Computed values

Compound	Space group	System	experiment	Theory	Remark	Result
Bi<sub>3</sub>S<sub>3</sub>O<sub>2</sub>	I4/mmm	+1.6% biaxial strain parallel to (001)	-	TASK	-	theoretical minimum direct band gap 0.927 eV
CaGa<sub>2</sub>TiO<sub>6</sub>	R3	-	-	DFT (r2SCAN)	-	density ρ 5.031 g/cm³; mean NN distance 1.961 Å; a-axis lattice constant 5.185 Å; lattice parameter c 13.75 Å; average distance from the Ga site to its 6 nearest neighbors 2.008 Å
α-WCl<sub>6</sub>	-	at a pressure of 2 GPa	-	r2SCAN+D3(BJ)	-	minimum optical phonon frequency ω<sub>min</sub> at the Γ point (imaginary modes negative) 94.44 1/cm
ordered Hf<sub>0.5</sub>Ti<sub>0.5</sub>Nb<sub>4</sub>	Cmmm	+3% biaxial strain parallel to (010)	-	HSE03	doubtful	energy relative to the unstrained structure 11.69 meV atom⁻¹
Sr<sub>2</sub>BiH<sub>2</sub>	I4/mmm	at the lattice parameters of Sr<sub>2</sub>BiF<sub>2</sub>	-	hybrid DFT (HSE06)	-	DOS near E<sub>F</sub> (about ±0.2 eV) 0.132 states/eV per atom
HgGa<sub>4</sub>Sb<sub>4</sub>Te	R3m	uniaxially strained by -2% along [11-20]	-	DFT (r2SCAN)	-	a-axis lattice constant 4.377 Å; lattice parameter c 54.42 Å; density ρ 6.118 g/cm³; mean NN distance 2.655 Å; minimum first-shell distance around Ga 2.631 Å; largest Ga–ligand distance in the first coordination shell 2.671 Å
KTlCu<sub>4</sub>Nb<sub>2</sub>S<sub>8</sub>	Pm	-	-	DFT (r2SCAN)	-	a-axis lattice constant 5.512 Å; b-axis length 7.429 Å; lattice parameter c 9.552 Å; density ρ 4.148 g/cm³; mean NN distance 2.428 Å; ∠(a, c) of the conventional cell 105.8 deg
AgZnAlS<sub>3</sub>	Cm	at the lattice parameters of AgZnGaS<sub>3</sub>	-	hybrid DFT (HSE06)	-	theoretical E<sub>gap</sub> 2.42 eV
Ga<sub>2</sub>AlN<sub>3</sub>	I-4m2	at a pressure of 2.5 GPa	Ga2AlN3 (alloy, P63mc): band gap = 4.09 eV (film, photoluminescence peak)	hybrid DFT (HSE06)	-	theoretical E<sub>gap</sub> 3.85 eV
Ta<sub>4</sub>Pd<sub>3</sub>Pt<sub>3</sub>	Cmmm	-	-	DFT (LDA)	doubtful: it includes the strain energy of another functional's geometry	E<sub>f</sub> -0.50 eV/atom
K<sub>2</sub>NbF<sub>4</sub>	I4/mmm	-	-	hybrid DFT (HSE06)	doubtful: it relaxed to a cell whose proportions differ from the given one's by over 8%	theoretical E<sub>gap</sub> 0.00 eV
YHfPt<sub>4</sub>Si<sub>2</sub>	P-6m2	-	-	PET-OMat-S (machine-learned potential)	-	volume per atom 17.6 Å³ per atom
Cu<sub>2</sub>GaSbSe<sub>4</sub>	I-42m	-	-	PET-OMat-S (machine-learned potential)	doubtful: the cell is unstable against strain in DFT	elastic modulus C<sub>11</sub> 73.58 GPa; elastic modulus C<sub>12</sub> 53.11 GPa; elastic modulus C<sub>13</sub> 45.40 GPa; elastic modulus C<sub>33</sub> 60.92 GPa; elastic modulus C<sub>44</sub> -5.18 GPa
Sr<sub>2</sub>Zn<sub>2</sub>GeSn	P-6m2	-	-	DFT-PBEsol	-	DOS near E<sub>F</sub> (about ±0.2 eV) 0.291 states/eV per atom; Voigt–Reuss–Hill shear modulus 32.05 GPa; VRH Young's modulus 77.96 GPa; elastic modulus C<sub>11</sub> 112.0 GPa; elastic modulus C<sub>12</sub> 27.84 GPa; elastic modulus C<sub>13</sub> 28.30 GPa
SbSe<sub>2</sub>S<sub>3</sub>F	P1	at the lattice parameters of AsSe<sub>2</sub>S<sub>3</sub>F	-	HISS	-	theoretical minimum direct band gap 1.909 eV
CaAl<sub>2</sub>B<sub>2</sub>O<sub>7</sub>	R32	at a pressure of 2 GPa	-	HSEsol	-	theoretical minimum direct band gap 6.516 eV
GaNbO<sub>4</sub>	F-43m	-	-	MACE-MPA-0 (machine-learned potential)	-	minimum optical phonon frequency ω<sub>min</sub> at the Γ point (imaginary modes negative) -34.67 1/cm
CsRbH<sub>2</sub>Br<sub>4</sub>	I422	-	-	vdW-DF3-opt2	-	K<sub>0</sub> 13 GPa
InGaAlP<sub>3</sub>	Imm2	-	-	DFT-PBEsol	-	volume per atom 21.9 Å³ per atom
Al5P3AsSb	R3m	-	-	hybrid DFT (HSE06)	-	theoretical minimum direct band gap 1.463 eV
CdLa<sub>2</sub>VO<sub>6</sub>	R-3	at the lattice parameters of MgLa<sub>2</sub>VO<sub>6</sub>	-	DFT (r2SCAN)	without LO-TO splitting	highest phonon wavenumber at q = 0 (without LO–TO splitting) 805 1/cm
Cs<sub>2</sub>SiS<sub>3</sub>	C2/m	-	-	r2SCAN+D3(BJ)-ATM	-	average high-frequency dielectric constant 3.271; n<sub>∞</sub> (orientational average) 1.808
S2Se2VW	P3m1, no. 156	-	-	HSE06+D3(BJ)	-	volume per atom 17.6 Å³ per atom
CdAlBiTe	R3m	-	-	PET-OMAD-S (machine-learned potential)	-	elastic modulus C<sub>44</sub> 15.24 GPa; Poisson's ratio (Hill) 0.312; longitudinal wave speed c<sub>L</sub> in a polycrystal 3.258 km s⁻¹; aggregate shear-wave velocity V<sub>S</sub> 1.702 km s⁻¹; Debye temperature (elastic) 176.9 K